* cubic NaCs2AsF6 (Fm-3m, No. 225): DD-RSH-CAM computed energy gap 8.40 eV
* RbGeO6I (P312): WC mean atomic volume 16.3 Å³ per atom
* trigonal Sn3Pd2 (P-3m1, No. 164), same cell size and shape as Pd2Ga3: r2SCAN mean nearest-neighbor separation 2.537 Å, first-shell ⟨d⟩ at the Sn site 2.767 Å
* monoclinic TaLi3O4 (C2/m, No. 12), (001) in-plane biaxial strain of +1%: PBEsol mean atomic volume 9.4 Å³ per atom; vs observed: unstrained TaLi3O4 (C2/c): volume = 9.43 Å³/atom (293 K, diffraction)
* rhombohedral B2PSb (R3m, No. 160): r2SCAN (remark: without LO-TO splitting) ω_max(Γ) 782 cm^-1
* orthorhombic VNb4N5 (Amm2, No. 38): SCAN+rVV10 (remark: doubtful: it includes the strain energy of another functional's geometry) formation enthalpy -1.38 eV atom⁻¹
* monoclinic NbP2 (C2/m, No. 12), under uniaxial strain of +3.6% in the [010] direction, other dimensions fixed: PET-OMat-S (machine-learned potential) lowest ω_opt(Γ) (< 0 if imaginary) 147.1 cm^-1
* RbCdCl3 (P63/mmc), -0.75% biaxial strain in the (10-10) plane: ωB97X computed energy gap 9.70 eV
* rhombohedral SrSb2SnO6 (R3, No. 146), P = 4 GPa: PBEsol static dielectric constant ε0 21.5
* trigonal SnCaF6 (P312, No. 149), P = 8 GPa: PET-OMat-S (machine-learned potential) mean atomic volume 13.5 Å³ per atom
* monoclinic AgLiO2 (C2/c, No. 15): PBEsol harmonic average of the effective mass of holes over crystal directions 1.787 mₑ
* Ge2SeS2 (Cc): PBEsol shear sound speed (polycrystalline) 1.293 km/s, θD from elastic constants 137.9 K
* monoclinic ScAcNa2Se4 (P2/m, No. 10): r2SCAN harmonic average of the effective mass of holes over crystal directions 0.520 mₑ
* cubic CuAgLaSr (F-43m, No. 216): r2SCAN mean atomic volume 26.7 Å³ per atom
* monoclinic GaNaAs (C2/m, No. 12): M06-SX computed Eg (direct) 1.192 eV
* ZrSn2S3Se3 (P3m1): PET-OMat-S+D3(BJ) (machine-learned potential) lowest ω_opt(Γ) (< 0 if imaginary) 20.14 cm^-1
* SrGe2Br5Cl (Cm): PBEsol formation enthalpy -1.24 eV atom⁻¹
* chalcopyrite CdSnAs2 (I-42d): AM05 mean atomic volume 28.2 Å³ per atom
* HgS (P42/mnm): Stillinger-Weber (force field) mean atomic volume 27.1 Å³ per atom; vs observed: HgS (F-43m): volume = 25.05 Å³/atom (diffraction)
* orthorhombic Zn3Cd2S3Se2 (Imm2, No. 44), (010) in-plane biaxial strain of +1%: PBEsol lowest ω_opt(Γ) (< 0 if imaginary) 43.17 cm^-1
* monoclinic GaAgS2 (C2/m, No. 12): WC mean atomic volume 20.2 Å³ per atom; vs observed: GaAgS2 (I-42d): volume = 21.15 Å³/atom (diffraction)
* trigonal AlGeTe3 (P-31m, No. 162): rev-vdW-DF2 (remark: without LO-TO splitting) ω_max(Γ) 279 cm^-1
* tetragonal Hg4MgSe5 (I-4m2, No. 119): HISS computed Eg (direct) 0.748 eV, harmonic average of the effective mass of holes over crystal directions 0.173 mₑ
* tetragonal MgCs2SiS4 (I-42m, No. 121): HSE06 calculated density 3.211 g/cm³, mean nearest-neighbor separation 2.489 Å, a 8.361 Å, lattice parameter c 6.604 Å, average of the 14 shortest interatomic distances from the Cs site 3.745 Å